Computed values

tetragonal intermetallic MoPd₂Cu (space group I4/mmm) by r2SCAN-L => calculated band gap 0.00 eV
CsCdBiBr6 (space group P312) by hybrid DFT (HSE06) => calculated band gap 4.42 eV
tetragonal Zn₃BN₃ (space group P4/mmm) by DFT (r2SCAN) => calculated band gap 0.00 eV
monoclinic C₂I₄O₂Pt₂ (space group C2/c), -1.5% equibiaxial strain in (001) by optB88-vdW => calculated band gap 1.50 eV
cubic intermetallic TaFe (space group Pm3̄m), two-up, two-down spin sequence by DFT-PBEsol => calculated band gap 0.00 eV
triclinic Mg₂Cd₄Se₅S (space group P1) by r2SCANh => calculated band gap 2.28 eV
Y2BiS2 (space group I4/mmm) by hybrid DFT (HSE06) => calculated band gap 0.00 eV
tetragonal strontium nickel ruthenium germanide (SrNiRuGe₂) (space group I4̄m2), +0.8% equibiaxial strain in (100) by DFT (r2SCAN) => calculated band gap 0.00 eV
orthorhombic BaCu₂Se₂, +1.5% equibiaxial strain in (001) by hybrid DFT (HSE06) => calculated band gap 1.74 eV [experiment: unstrained BaCu2Se2 (Pnma): band gap 1.63 eV (diffuse reflectance)]
trigonal PbGeTeO₆ (space group P312) by hybrid DFT (HSE06) => calculated band gap 3.64 eV
trigonal Sn₆SSeTe₄ (space group P3̄m1), same cell size and shape as Ge₆SSeTe₄ by hybrid DFT (HSE06) (remark: doubtful: the k-points may have missed a band edge, or a crossing of bands) => calculated band gap 0.22 eV
rhombohedral intermetallic Ta₃Fe₅ (space group R32) by DFT-PBEsol => calculated band gap 0.00 eV
triclinic Mg₄Sn₃GeAs₈ (space group P1) by TPSS => calculated band gap 0.82 eV
trigonal BaLuP₂O₈ (space group P3̄m1), -2% equibiaxial strain in (0001) by r2SCAN+D4 => calculated band gap 0.00 eV
tetragonal CuPbSeF (space group P4/nmm) by hybrid DFT (HSE06) => calculated band gap 1.74 eV
triclinic C₆H₅BrN₂ (space group P1̄) by HSE06+D3 => calculated band gap 3.03 eV